Calculated properties

We ran SG4 on Mg$_{2}$Sc$_{2}$Cd$_{3}$Zn (P$\bar{4}$m2, tetragonal) and found that its enthalpy of formation is -0.3 eV atom⁻¹.

When Ba2Y2Ag2S4TeSe (Amm2) is calculated with PET-MAD-S 1.6 (machine-learned potential), the enthalpy of formation is -1.8 eV atom⁻¹.

We ran RPA@PBEsol on TiCo$_{2}$Ni (P4/mmm, tetragonal) (remark: doubtful: it includes the strain energy of another functional's geometry) and found that its enthalpy of formation is -0.3 eV atom⁻¹.

When ZrAgNi$_{4}$ (F$\bar{4}$3m, cubic) is calculated with LDA, the enthalpy of formation is -0.4 eV atom⁻¹.

We ran SOGGA on ZrPtPd2 (Cmcm) and found that its enthalpy of formation is -0.9 eV atom⁻¹.

We ran MACE-MPA-0+D3(BJ) (machine-learned potential) on Sr$_{3}$Sc$_{2}$Cu$_{2}$O$_{5}$Se$_{2}$ (I4/mmm, tetragonal) and found that its enthalpy of formation is -2.6 eV atom⁻¹.

In experiments on CaNb2O6 (Pbcn), the formation enthalpy is -2664 kJ/mol (powder, 298.15 K). When CaNb$_{2}$O$_{6}$ (C2/m, monoclinic) is calculated with LDA (remark: doubtful: it includes the strain energy of another functional's geometry), the enthalpy of formation is -3.2 eV atom⁻¹.

We ran PBEsol on MoPt$_{3}$ (R$\bar{3}$m, rhombohedral) and found that its enthalpy of formation is -0.2 eV atom⁻¹.

We ran PBEsol on YScIrZn (F-43m) and found that its enthalpy of formation is -0.6 eV atom⁻¹.

When VTiCN (P2/m, monoclinic) is calculated with HSE06, the enthalpy of formation is -1.1 eV atom⁻¹.

We ran HSE06 on Mn$_{4}$Al$_{4}$SiGe$_{3}$ (I4mm, tetragonal) (remark: doubtful) and found that its enthalpy of formation is -0.1 eV atom⁻¹.

When Pt$_{5}$AlSn (P4/mmm, tetragonal) is calculated with PBEsol, the enthalpy of formation is -0.5 eV atom⁻¹.

When Sr$_{2}$CuPbTe$_{4}$ (P2/m, monoclinic) is calculated with HSE06, the enthalpy of formation is -0.9 eV atom⁻¹.

We ran OFR2 on Z-phase TaCrN and found that its enthalpy of formation is -0.9 eV atom⁻¹.

We ran MACE-MPA-0 (machine-learned potential) on HfTi3Zn4 (I4/mmm) and found that its enthalpy of formation is -0.2 eV atom⁻¹.

When CdHg4SSeTe3 (Cm) is calculated with r2SCAN+D3(BJ)-ATM, the enthalpy of formation is -0.3 eV atom⁻¹.